DFT (LDA) predicts that WSnS4 [Pmmn] (remark: doubtful: it relaxed to a cell whose proportions differ from the given one's by over 8%) has an energy of formation of -0.51 eV/atom. DFT-PBEsol predicts that the point defect V_{Si} (q = 0) (next to 6 Ni and 3 Pt) in Ge1 Ni5 Pt3 Si3 [Pm, monoclinic] (24-site supercell) has a density of states within about 0.4 eV of the Fermi level of 0.519 states/eV per atom. optB88-vdW predicts that HfZr3S6 [C2/m] has a calculated band gap of 0.00 eV. DFT-PBEsol gives the (110) surface of CdSnSb2 [I-42d] (13.8 Å film) a calculated band gap of 0.17 eV. DFT-HSE06 gives Ba4 In1 O1(0 0 1) [I41/a, tetragonal] (4.5 Å thick) a density of states within about 0.2 eV of the Fermi level of 0.494 states/eV per atom. DFT-r2SCAN predicts that Al23 Ga1 Hf9 Sc3 [Cm, monoclinic] has a lattice constant a of 9.129 Å, a lattice constant b of 15.81 Å and a lattice constant c of 9.123 Å. r2SCAN+SOC predicts that the point defect Tl_{Hg} in Cu2 Ge1 Hg1 Se2 Te2 [C2, monoclinic] (1-in-4 replacement) (remark: doubtful: it includes the strain energy of another functional's geometry) has a substitution energy of 0.43 eV. DFT (LDA) predicts that Mn1 Te6 Ti2 [P-3m1, trigonal] has a density of states within about 0.4 eV of the Fermi level of 0.586 states/eV per atom, a spin polarisation near the Fermi level of 6.91 % and a largest spin moment on one atom of 3.518 μB. DFT-r2SCAN gives F1 La1 Se1(11-20) [P63/mmc, hexagonal] (8.4 Å thick) a surface energy of 0.80 J/m2. BEEF-vdW predicts that Ca1 Rb2 Se4 Sn2(0 1 0) [C2/m, monoclinic] (6.2 Å thick) (remark: doubtful: it includes the strain energy of another functional's geometry) has a surface energy of 0.38 J/m2. DFT-HSE06 gives CuAl2-type FeGe2(1 0 0) (5.8 Å thick) a calculated band gap of 0.00 eV. Measurements on bulk FeGe2 (I4/mcm) find a band gap of 0 eV (metallic, no gap). DFT-r2SCAN gives a (110) surface slab of Pd2 Ta1 Zn1 (t ≈ 8 Å, outermost Pd atoms replaced with Rh) a calculated band gap of 0.00 eV. EAM (force field) predicts that Co1 Cu1 Pd2 Ti8 [C2/m, monoclinic] has a volume of 16.5 Å³/atom. DFT-r2SCAN predicts that Co1 Pd1 Ti1 Zr1(1 1 0) [P4mm, tetragonal] (4.2 Å thick) has a density of states within about 0.2 eV of the Fermi level of 1.017 states/eV per atom. BEEF-vdW predicts that the point defect V_{Hf} (q = 0) (site 2 of 2) in C3 Hf2 Ti1 [P-3m1, trigonal] (48 atoms per supercell, pure elements as reference) (remark: doubtful: it includes the strain energy of another functional's geometry) has a defect formation energy of 9.42 eV. DFT-PBEsol predicts that the point defect V_{Y} (q = 0) (site 2 of 3) in Sr1 Y3 Zn4 [P4/mmm, tetragonal] (32-site supercell) has a density of states within about 0.4 eV of the Fermi level of 0.802 states/eV per atom. DFT-r2SCAN predicts that the point defect Ge_{Ir} (q = 0) in B1 Ge2 Ir3 Sc3 [P31m, trigonal] (27-site supercell) has a density of states within about 0.4 eV of the Fermi level of 0.305 states/eV per atom. r2SCAN+SOC gives the point defect La_{Sr} (15-fold site) in Ga4 Ir2 Sr3 [C2/m, monoclinic] (1-in-12 replacement) a density of states within about 0.4 eV of the Fermi level of 0.565 states/eV per atom. PBEsol+DMFT predicts that Co1 Si1 V1 [R-3m, rhombohedral] has a largest lasting moment of a d shell in the paramagnet of 0.288 μB and a largest instantaneous moment of a d shell of 1.942 μB. BLYP gives Ag1 Au1 In2 Ni1 [P3m1, trigonal] a density of states within about 0.4 eV of the Fermi level of 0.481 states/eV per atom. MACE-MPA-0 (machine-learned potential) gives the point defect N_{Se} (next to 1 Pt and 2 Sn) in Pt1 Se8 Sn2 V1 [P2/m, monoclinic] (1-in-16 replacement) (remark: doubtful: it includes the strain energy of another functional's geometry) a substitution energy of 2.30 eV. DFT-PBEsol predicts that the point defect V_{Ni} (q = 0) (site 1 of 4) in Ga2 Mo1 Ni9 [P4/mmm, tetragonal] (48 atoms per supercell, pure elements as reference) has a defect formation energy of 2.01 eV. DFT-r2SCAN predicts that Al2 Mo1(0 0 1) [Cmcm, orthorhombic] (11.0 Å thick) has a work function of 4.29 eV. DFT-PBEsol gives Nb1 Pt8(0 0 1) [I4/mmm, tetragonal] (5.9 Å thick) a work function of 5.36 eV. DFT-HSE06 predicts that the point defect C_{N} (site 2 of 2) in As3 Ga6 N2 P1 [P1, triclinic] (1-in-4 replacement) has a substitution energy of 1.62 eV. DFT-PBEsol predicts that the point defect V_{Ni} (q = 0) (site 1 of 5) in Ge1 Mo1 Ni14 [P4/mmm, tetragonal] (32-site supercell) has a mean outward shift of the defect site's first shell of neighbours of -0.028 Å and a largest shift of a host atom of 0.047 Å. DFT (LDA) predicts that the point defect Mn_{Ti} in Heusler TiCo2Al (1-in-8 replacement) (remark: doubtful: it includes the strain energy of another functional's geometry) has a substitution energy of 1.52 eV. DFT-PBEsol predicts that Fe1 Ru1 Sc1 Ta1 [F-43m, cubic] has a bulk modulus of 208 GPa. MS-PBEl gives ordered GaAs0.6Sb0.4 [I-4m2, tetragonal] (remark: doubtful: it includes the strain energy of another functional's geometry) an energy of formation of -0.23 eV/atom. r2SCAN+SOC predicts that InGaCrAlO6 [R3] has a largest spin moment on one atom of 2.841 μB and a largest orbital moment on one atom, in size of 0.025 μB. DFT-PBEsol gives ordered Zr0.5Ti0.5Si0.5Ge0.5(0 1 0) [Pm, monoclinic] (9.2 Å thick) a surface energy of 1.84 J/m2. DFT-HSE06 predicts that the point defect Sr_{K} in Au1 K1 S3 [C2/c, monoclinic] (1-in-6 replacement) (remark: doubtful: a missing or small moment may come from starting with too little spin, or none) has a calculated widest gap near the Fermi level of 1.503 eV and a calculated gap between filled and empty levels of 0.000 eV.